First-principles data

Crystal & Symmetry & System & Functional & Remark & Computed E_g [eV] & expt. \\
\hline
Cr4MgO8 & F-43m & (001) biaxial strain, ε = -0.5% & GGA-PBE & - & 0.00 & - \\
Mg2SmNd & Fm-3m & on the lattice of Li2SmNd & r²SCAN & - & 0.00 & - \\
Mo2SSe2Te & P3m1 & - & HSE & - & 0.82 & - \\
V5O12 & C2 & - & GGA-PBE & - & 0.00 & - \\
Cd3PBi & P3m1 & pressure: 2 GPa & GGA-PBE & - & 0.00 & - \\
ZnMgO2 & P-3m1 & uniaxial strain ∥ [11-20]: +1.2% & HSE06@PBE & - & 3.73 & Mg0.5Zn0.5O (alloy): band gap = 4.5 eV (film) \\
WMo3S6Se2 & P3m1 & +1.5% biaxial strain in the (0001) plane & GFN1-xTB (tight binding) & doubtful: it relaxed to a cell whose proportions differ from the given one's by over 8% & 0.15 & - \\
MgGe2SiO5 & P3m1 & - & rVV10 & - & 0.21 & - \\
SnSiC2 & P63mc & - & GW (G0W0@PBE) & - & 2.20 & - \\
HfPbSr2O6 & P4/mmm & pressure: 8 GPa & rVV10 & - & 1.04 & - \\
ReVTi & Imma & - & r²SCAN & - & 0.00 & - \\
Ge4SSeTe2 & P1 & - & r2SCANh & - & 1.10 & - \\
CaMgOS & Cm & - & GGA-PBE & doubtful: the cells may differ in a second way, such as a distortion that only some of them made, so their differences needn't come from the stated change & 2.96 & - \\
TiSiC2 & R3m & - & LDA & - & 1.21 & - \\
In2GaAlSb4 & P3m1 & -3.6% biaxial strain in the (11-20) plane & GGA-PBEsol & - & 0.00 & - \\
SnGe4SiN8 & C2/m & (010) biaxial strain, ε = +1.2% & GGA-PBE & - & 0.94 & - \\
TiSnS2Se2 & P3m1 & using the SnNbS2Se2 cell parameters & PBE+D3(BJ) & - & 0.00 & - \\
TaTi2PdSi4 & Pmmm & at 5 GPa & TPSS & - & 0.00 & - \\
Al2O3 & R-3 & - & GW (G0W0@PBE) & - & 8.32 & Al2O3 (α, R-3c): band gap = 8.8 eV (direct) \\
CoNaCs2F6 & Fm-3m & under uniaxial strain of -1.5% in the [111] direction, other dimensions fixed & GGA-PBE & - & 0.00 & - \\
SnGeO4 & Cmmm & - & PBE0@PBE & - & 3.07 & - \\
AlTiBi2O6 & Fm-3m & pressure: 6 GPa & r²SCAN & - & 0.00 & - \\
ZnCdSe2 & P3m1 & shear strain of +3% between the [1-100] and [0001] directions & GLLB-SC & - & 1.58 & unstrained ZnCdSe2 (alloy, F-43m): band gap = 2.1 eV (experimental value quoted from Adachi's 2009 compilation) \\
Pb2AlPd3Br2 & Imm2 & pressure: 4.5 GPa & WC & - & 0.00 & - \\
Ag2H2OS & Pm & - & r²SCAN & - & 0.32 & - \\
SiSbI & P3m1 & - & rev-vdW-DF2 & - & 0.00 & - \\
SnTiCa2O6 & Pmm2 & - & LDA+U & - & 2.62 & - \\
PdRb2Cl4 & P4/mmm & - & BLYP & - & 1.58 & - \\
brownmillerite-type In2Sr2O5 & - & - & r²SCAN & - & 1.45 & - \\
HfZrO4 & P-4m2 & +3% shear strain between [001] and [110] & GW (G0W0@PBE) & - & 5.92 & - \\
SrInBi & P63/mmc & on the lattice of SrAgBi & PBE+D3(BJ) & - & 0.00 & - \\
GaIn5Te4Se2 & - & freestanding sheet & HSE & - & 2.37 & - \\